Computed values

Crystal & Symmetry & experiment & Method & Formation enthalpy [eV per atom] \\
\hline
CsH & Pm-3m & CsH (Fm-3m): formation enthalpy = -54.2 kJ/mol (at 298 K, from a table of recommended values) & r2SCAN+rVV10 & -0.30 \\
ScAlO3 perovskite & Pnma & - & r2SCAN+rVV10 & -3.64 \\
In$_2$PdNi & Fm-3m & - & r2SCAN+rVV10 & -0.33 \\
SnLuBaSe & Cmcm & - & DFT-r2SCAN & -1.44 \\
Cs$_2$Ge$_2$O$_3$ & I2$_1$3 & - & DFT-r2SCAN & -1.56 \\
AcCuO2 & R-3m & - & r2SCAN+rVV10 & -2.46 \\
beta-Cu$_4$BaS$_3$ & - & - & DFT-r2SCAN & -0.75 \\
AlZnLiF$_6$ & Cmmm & - & DFT-r2SCAN & -3.29 \\
GeAsSe & Pnna & - & r2SCAN+D4 & -0.21 \\
Be2Al3As3I4 & C2 & - & HSE06+D3 & -0.55 \\
Sr3GaP3 & Cmce & - & r2SCAN+rVV10 & -1.20 \\
Ni$_3$Gd$_5$ & P6$_3$/mcm & - & DFT-r2SCAN & -0.17 \\
Y$_3$LiBr$_2$ & P-3m1 & - & DFT-r2SCAN & -1.00 \\
Pd$_2$Sm$_2$Ca & C2/m & - & DFT-r2SCAN & -0.67 \\
HfTlF$_7$ & P4$_2$nm & - & DFT-r2SCAN & -3.12 \\
YThRu2 & Pm-3m & - & r2SCAN+rVV10 & -0.39 \\
ZnGeF$_6$ & R-3 & - & DFT-r2SCAN & -2.65 \\
Sc$_2$CuKTe$_4$ & P2/m & - & r2SCAN+rVV10 & -1.20 \\
Ti$_4$ZrTe$_4$ & I4/m & - & DFT-r2SCAN & -0.78 \\
LuOCl & R-3m & formation enthalpy = -981 kJ/mol (powder, 298 K, oxide melt drop solution calorimetry) & r2SCAN+rVV10 & -3.46 \\
FeOBr & Pmmn & - & r2SCAN+rVV10 & -1.25 \\
MgSeO$_3$ & Pnma & MgSeO3 (phase not stated): formation enthalpy = -899.75 kJ/mol (298 K) & DFT-r2SCAN & -1.75 \\
AcOSe & Cmce & - & DFT-r2SCAN & -2.83 \\
KNb2Se4 & Pmm2 & - & DFT-r2SCAN & -1.21 \\